Simulation summary

We ran DFT-r2SCAN on ScGaN2 (R-3m) (+2% uniaxial strain along [0001]) and found that its unit cell dimension a is 3.108 Å, its cell length c is 15.17 Å, its theoretical density is 5.601 g/cc, its mean nearest-neighbor separation is 2.179 Å, its shortest bond length from Ga to its first coordination sphere is 2.163 Å and its d_max from Ga to its first coordination shell is 2.163 Å.

We ran DFT-PBEsol on Ag2HgSiTe4 (Pmn21, #31) and found that its unit cell dimension a is 8.768 Å, its length of lattice vector b is 7.630 Å, its cell length c is 7.297 Å, its theoretical density is 6.496 g/cc, its mean nearest-neighbor separation is 2.613 Å and its average distance from Te to its 4 nearest neighbors is 2.713 Å.

We ran DFT-r2SCAN on V4WRu (P4/mmm) and found that its unit cell dimension a is 2.999 Å, its cell length c is 9.078 Å, its theoretical density is 9.940 g/cc, its mean nearest-neighbor separation is 2.597 Å and its average distance from V to its 14 nearest neighbors is 2.776 Å.

We ran DFT-r2SCAN on ScPtGa (P-62m, #189) and found that its unit cell dimension a is 7.210 Å, its cell length c is 3.448 Å, its theoretical density is 9.940 g/cc and its mean nearest-neighbor separation is 2.680 Å.

When CuPt4 (I4/m, #87) ((001)-plane biaxial strain: +1.6%) is calculated with DFT-r2SCAN, the unit cell dimension a is 6.230 Å, the cell length c is 3.795 Å, the theoretical density is 19.03 g/cc, the mean nearest-neighbor separation is 2.697 Å, the shortest bond length from Cu to its first coordination sphere is 2.739 Å and the d_max from Cu to its first coordination shell is 2.759 Å.

We ran DFT-r2SCAN on PbSn5Te6 (C2/m, #12) and found that its unit cell dimension a is 7.840 Å, its length of lattice vector b is 13.57 Å, its cell length c is 7.841 Å, its theoretical density is 6.612 g/cc, its mean nearest-neighbor separation is 3.176 Å and its interaxial angle β in the conventional cell is 109.4 °.

When RuCoPbO6 (P312) (at 8 GPa) is calculated with DFT-r2SCAN, the unit cell dimension a is 4.948 Å, the cell length c is 4.550 Å, the theoretical density is 7.971 g/cc, the mean nearest-neighbor separation is 1.905 Å, the shortest bond length from Co to its first coordination sphere is 1.863 Å and the d_max from Co to its first coordination shell is 1.863 Å.

When Na3In3SeS5 (P31m, #157) (at 0.5 GPa) is calculated with DFT-HSE06, the unit cell dimension a is 6.608 Å, the cell length c is 6.811 Å, the theoretical density is 4.209 g/cc, the mean nearest-neighbor separation is 2.691 Å, the shortest bond length from Na to its first coordination sphere is 2.865 Å and the d_max from Na to its first coordination shell is 2.951 Å.

We ran DFT-r2SCAN on KAgZrF6 (P312, #149) and found that its unit cell dimension a is 6.059 Å, its theoretical density is 3.529 g/cc, its mean nearest-neighbor separation is 2.143 Å, its shortest bond length from Ag to its first coordination sphere is 2.465 Å and its d_max from Ag to its first coordination shell is 2.465 Å.

We ran DFT-HSE06 on Y3GaO6 (Cmc21) (at 4 GPa) and found that its unit cell dimension a is 8.753 Å, its length of lattice vector b is 10.98 Å, its cell length c is 5.357 Å, its theoretical density is 5.579 g/cc, its mean nearest-neighbor separation is 2.015 Å and its shortest bond length from Ga to its first coordination sphere is 1.823 Å. In the lab, Y3GaO6 (Cmc21) shows a = 8.843, b = 11.098, c = 5.398 Å (powder, 295 K, X-ray diffraction, on the paper's own axes).

We ran HSE06+D3 on CaMgAsCl (R-3m, #166) (at 1.5 GPa) and found that its unit cell dimension a is 4.265 Å, its cell length c is 35.79 Å, its theoretical density is 3.088 g/cc, its mean nearest-neighbor separation is 2.673 Å, its shortest bond length from Ca to its first coordination sphere is 2.748 Å and its d_max from Ca to its first coordination shell is 3.042 Å.

When YNbN2 (P63/mmc, #194) is calculated with DFT-r2SCAN, the unit cell dimension a is 3.188 Å, the cell length c is 11.06 Å, the theoretical density is 7.156 g/cc and the mean nearest-neighbor separation is 2.280 Å.

When Nb2IrPd (P4/mmm) is calculated with DFT-r2SCAN, the unit cell dimension a is 2.829 Å, the cell length c is 7.999 Å, the theoretical density is 12.57 g/cc and the mean nearest-neighbor separation is 2.790 Å.

We ran DFT-r2SCAN on trizinc divanadate (Zn3V2O8) (P-1, #2) (at 10 GPa) and found that its unit cell dimension a is 5.200 Å, its length of lattice vector b is 4.836 Å, its cell length c is 6.430 Å, its theoretical density is 5.175 g/cc, its mean nearest-neighbor separation is 1.765 Å and its shortest bond length from V to its first coordination sphere is 1.689 Å. As measured, Zn3V2O8 (Cmce) at ambient pressure has a density of 5000 kg/m³.

When Sn2PtS3Se3 (P3m1, #156) ([0001] axis strained uniaxially by +2.4%) is calculated with r2SCAN+D3(BJ), the unit cell dimension a is 3.695 Å, the cell length c is 17.86 Å, the theoretical density is 6.020 g/cc, the mean nearest-neighbor separation is 2.562 Å, the shortest bond length from S to its first coordination sphere is 2.436 Å and the d_max from S to its first coordination shell is 2.585 Å.

We ran DFT-r2SCAN on ordered Sn0.375Ge0.25Si0.375 (P3m1, #156) (at 1.5 GPa) and found that its unit cell dimension a is 4.113 Å, its cell length c is 13.85 Å, its theoretical density is 4.794 g/cc, its mean nearest-neighbor separation is 2.493 Å, its shortest bond length from Ge to its first coordination sphere is 2.411 Å and its d_max from Ge to its first coordination shell is 2.649 Å.